First-principles data

Crystal	Space group	System	Theory	Remark	Magnetic moment [μB per atom]	lab value
Hf3Co8Cu	R3m, no. 160	-	rMS-RPBEl	-	0.7	-
cubic Laves phase uranium dialuminide	-	-	WC	-	0.7	-
Ni2CoGaO6	R3, no. 146	+3% biaxial strain in the (0001) plane	r²SCAN	-	0.2	-
Fe2AlB2 MAB phase	-	+1.2% uniaxial strain along [100]	SCAN	-	0.6	Fe2AlB2 (Cmmm): net moment = 0.48 μB/atom (at 2 K, by magnetometry, on a single crystal)
Mn2CuPdNi2	P4/mmm, no. 123	at 4 GPa	r²SCAN	-	1.6	-
CrFe5Al2	I4/mmm, no. 139	-	MS1	-	0.5	-
FeAu3C6N6	P-31m, no. 162	-	mBEEF	-	0.0	-
YReCo4	F-43m, no. 216	-	r²SCAN	doubtful: two programs disagree under PBEsol	1.4	-
SrCaFeGeO6	P4/nmm, no. 129	-	GGA-PBEsol	-	0.4	-
Sr2CuCrO3S	Pmmn	spins up-up-down-down	HSE	-	0.0	-
W2FeB2	P4/mbm, no. 127	-	LDA	-	0.3	-
SnFeH	Pmma, no. 51	-	PBEsol+SOC	-	0.3	-
InNi7O12	Im-3, no. 204	-	r²SCAN	-	0.3	-
KTiF2Cl2	P4/mmm, no. 123	-	HSE	-	0.2	-
HfVSeTe3	Pm, no. 6	on the lattice of HfNbSeTe3	EV93	-	0.2	-
Mn2NiGe	P4/mmm, no. 123	-	r²SCAN	-	2.0	-
HfV2N	Cmmm, no. 65	on the lattice of HfTi2N	PBEsol+SOC	-	0.1	-
Y2TiNiSi2	P-4m2, no. 115	-	revTPSS	-	0.2	-
CuMn2Se4	Fd-3m	spins parallel	LDA	-	0.7	-
FeCo2Pt5	Cm	-	GGA-PBEsol	-	1.1	-
WMnAs	P4/nmm, no. 129	-	HSE	not the ground state	1.2	-
Ta3Cr3C2N4	P3m1, no. 156	-	r²SCAN	-	0.6	-
Sc2Mn3Fe	P63/mmc, no. 194	-	LDA	-	0.2	-
Fe2NiB2	P4/mbm, no. 127	-	HISS	-	1.1	-
YMnFeGe2	I-4m2, no. 119	+1.5% biaxial strain in the (001) plane, other dimensions held	LDA	-	0.5	-
CrHfF6	I4/mmm, no. 139	spins alternating (110) planes	HSEsol	-	0.0	-
SrV2MoO8	C2/m	-	HSE	-	0.2	-
VMnIrRh	Pmmm	+1.5% biaxial strain in the (001) plane	r²SCAN	doubtful	0.5	-
FeCo2Pd	P4/mmm, no. 123	on the lattice of FeCo2Ni	r²SCAN	-	1.6	-
IrAgCoCu	P3m1	on the lattice of IrRhCoCu	r²SCAN	-	0.6	-
beta-Mn2V2O7	C2/m	-0.8% biaxial strain in the (001) plane	r2SCAN+rVV10	-	0.9	-
CrPTe3	C2/m, no. 12	+2% biaxial strain in the (001) plane, other dimensions held	LDA	-	0.5	-